DFT results

Task: estimate the vdW-DF result for NiPdBaAs2 [I-4m2] (+0.5% biaxial strain in the (110) plane).
Answer: average volume per atom 23.1 Å³ per atom

Q: What does GGA-PBE give for α-PbO2-type TiO2 (-1% uniaxial strain along [010])?
A: The average volume per atom is 10.5 Å³ per atom.
In experiments on unstrained TiO2 (P42/mnm), the volume is 10.38 Å³/atom (diffraction).

Task: estimate the PET-OMat-S (machine-learned potential) result for GaZn2AgO4 [P2/m] (+2.4% uniaxial strain along [001]).
Answer: average volume per atom 11.8 Å³ per atom

Q: What does r²SCAN give for Al2Ga5InN8 [P-42m]?
A: The average volume per atom is 11.6 Å³ per atom.

Task: estimate the LDA result for PbSnSeTe [Pm].
Answer: average volume per atom 29.2 Å³ per atom

Q: What does GGA-PBEsol give for Zr2WHfSi4 [Pm] (-3% uniaxial strain along [010])?
A: The average volume per atom is 16.0 Å³ per atom.

Task: estimate the GGA-PBEsol result for elpasolite (AlNaK2F6).
Answer: average volume per atom 13.4 Å³ per atom
Experiment gives it a volume of 13.36 Å³/atom (diffraction).

Q: What does PET-OMAD-S (machine-learned potential) give for wurtzite-derived orthorhombic SnZnN2 [Pna21]?
A: The average volume per atom is 13.4 Å³ per atom.